{"formula": "AgCd2InSe4", "sg": "I-4", "xc": "PBEsol", "density [g/cm³]": 5.72}
{"formula": "rhombohedral PtPdF6", "sg": "R-3, #148", "xc": "r2SCAN", "density [g/cm³]": 6.59, "energy above competing phases [meV/atom]": -94, "cohesive energy [eV/atom]": 3.41}
{"formula": "tetragonal PdCoK2F6", "sg": "I4/m, #87", "xc": "HSE06", "formation energy [eV/atom]": -2.37}
{"formula": "cubic antiperovskite Sr3SbN", "xc": "r2SCAN", "density [g/cm³]": 4.75, "cohesive energy [eV/atom]": 3.68}
{"formula": "cubic Ni3ScB", "sg": "Pm-3m, #221", "xc": "r2SCAN", "density [g/cm³]": 6.59, "cohesive energy [eV/atom]": 5.24, "states at Fermi level [per eV per atom]": 0.73}
{"formula": "alpha-MgH2", "sg": "P42/mnm, #136", "xc": "G0W0 from HSE06", "least direct gap by G0W0 from HSE06 [eV]": 7.49, "excess of the least direct gap over the band gap by G0W0 from HSE06 [eV]": 0.92}
{"formula": "triclinic ScMoO7I", "sg": "P-1, #2", "xc": "r²SCAN+D4", "net magnetic moment [μB/atom]": 0.00}
{"formula": "orthorhombic Ta2O5", "sg": "Pmmm, #47", "xc": "r2SCAN", "volume [Å³/atom]": 13.0, "expt.": "volume = 12.73 Å³/atom (diffraction)"}
{"formula": "orthorhombic MoNBr2", "sg": "Ama2, #40", "xc": "r²SCAN+rVV10", "spin polarisation of a current along its best direction [%]": 0.0, "largest altermagnetic splitting [eV]": 0.00, "mean altermagnetic splitting [eV]": 0.000, "lead of the best altermagnetic order over the best other [meV per magnetic atom]": -0.2}
{"formula": "tetragonal Mn2ZnGeN4", "sg": "I-42m, #121", "xc": "r2SCAN", "density [g/cm³]": 5.43, "cohesive energy [eV/atom]": 4.16, "states at Fermi level [per eV per atom]": 0.225}
{"formula": "rhombohedral Ti2PbSrO6", "sg": "R3m, #160", "xc": "r2SCAN", "formation energy [eV/atom]": -2.99}
{"formula": "tetragonal RuO5As", "sg": "P4/n, #85", "xc": "r2SCAN", "volume [Å³/atom]": 11.2}
{"formula": "triclinic S4B2Br8", "sg": "P-1, #2", "xc": "r²SCAN+D4", "density [g/cm³]": 3.33, "energy above competing phases [meV/atom]": 38}
{"formula": "orthorhombic Co5Ti4Si2As2", "sg": "Cmm2, #35", "xc": "r2SCAN", "formation energy [eV/atom]": -0.67}
{"formula": "tetragonal Co2RbF7", "sg": "P4/mbm, #127", "xc": "r2SCAN", "largest atomic moment [μB]": 3.06, "magnetisation [T]": 0.00, "lead of parallel spins over the best other order [meV per magnetic atom]": -50}
{"formula": "tetragonal NbCu2LiSe4", "sg": "I-4, #82", "xc": "r²SCAN+rVV10", "density [g/cm³]": 5.06, "energy above competing phases [meV/atom]": 130, "cohesive energy [eV/atom]": 4.08}
{"formula": "cubic perovskite SrCsF3", "xc": "PBE", "density [g/cm³]": 4.10, "energy above competing phases [meV/atom]": 2, "cohesive energy [eV/atom]": 4.57}
{"formula": "rhombohedral Al3InSe5", "sg": "R32, #155", "xc": "HSEsol", "theoretical least direct gap [eV]": 2.00, "density [g/cm³]": 4.19, "energy above competing phases [meV/atom]": 49}
{"formula": "rhombohedral EuCa3N2H2", "sg": "R3m, #160", "xc": "r2SCAN", "volume [Å³/atom]": 16.4}
{"formula": "triclinic Fe3Lu4O12", "sg": "P1, #1", "xc": "r²SCAN+U", "formation energy [eV/atom]": -2.70}
{"formula": "hexagonal EuLaKF6", "sg": "P-6, #174", "xc": "r2SCAN", "remark": "the magnetic order is undecided", "net magnetic moment [μB/atom]": 0.78}
{"formula": "tetragonal KGe2I5", "sg": "I4/mcm, #140", "xc": "r²SCAN+rVV10", "formation energy [eV/atom]": -0.60}
{"formula": "Rb2PdBr4", "sg": "Cmce", "xc": "r²SCAN+rVV10", "density [g/cm³]": 4.30, "energy above competing phases [meV/atom]": 1, "cohesive energy [eV/atom]": 3.05}
{"formula": "triclinic CoH3F6", "sg": "P-1, #2", "xc": "r²SCAN+U", "formation energy [eV/atom]": -1.81}